DFT results

[r2SCAN+U] Ti8O13 [R-3]: bulk elastic modulus = 162 GPa
[r2SCAN+DMFT at 600 K with a fixed double counting, paramagnetic] orthorhombic PdNi4Co4 [Cmcm, orthorhombic]: DMFT-calculated electronic gap of the paramagnet = 0.0 eV, maximum DMFT instantaneous local moment √⟨m_z²⟩ = 1.64 μ_B, max. long-lived local moment mz (DMFT, PM phase) = 0.95 μ_B
[PBEsol+DMFT at 600 K with a fixed double counting, paramagnetic] monoclinic RuCrSi2 [P21, monoclinic], double counting: fixed, bands: pbesol, kelvin: 600: DMFT-calculated electronic gap of the paramagnet = 0.0 eV, DFT+DMFT mass enhancement factor = 2.07, coefficient of the T-linear electronic heat capacity per formula unit in DMFT = 18.2 mJ/(mol K²), max. long-lived local moment mz (DMFT, PM phase) = 1.09 μ_B, maximum DMFT instantaneous local moment √⟨m_z²⟩ = 2.21 μ_B
[r²SCAN] NiAs-type BiRh: modulus of rigidity = 47 GPa, Young modulus = 125 GPa
[r²SCAN] triclinic GaNi5Ti6 [P-1, triclinic] (remark: the magnetic order is undecided): magnetic moment = 0.2 μB per atom
[HSE06] rhombohedral magnesium germanium nitride (MgGeN2) [R-3m, rhombohedral]: calculated band gap Eg = 3.8 eV [experimental value: MgGeN2 (Pna21): band gap 4.28 eV (film, optical transmittance)]
[r2SCAN+rVV10] monoclinic Sn2AuSiAs3 [Pc, monoclinic]: average volume per atom = 23 Å³/atom
[r2SCAN+rVV10] NiAu4S3 [P1]: average volume per atom = 17 Å³/atom
[r2SCAN+rVV10] 1T-moly disulfide(20-21) slab (remark: perhaps lowered by a distortion): surface formation energy = 0.4 J/m²
[r²SCAN] cubic V3O4(100) slab [I4132, cubic]: surface formation energy = 1.1 J/m²
[r2SCAN+rVV10] triclinic SnNiTe3 [P-1, triclinic]: average volume per atom = 28 Å³/atom
[r2SCAN+rVV10] tetragonal diiron arsenide (Fe2As) [P4/nmm, tetragonal]: average volume per atom = 14 Å³/atom [experimental value: volume 13.10 Å³/atom (diffraction)]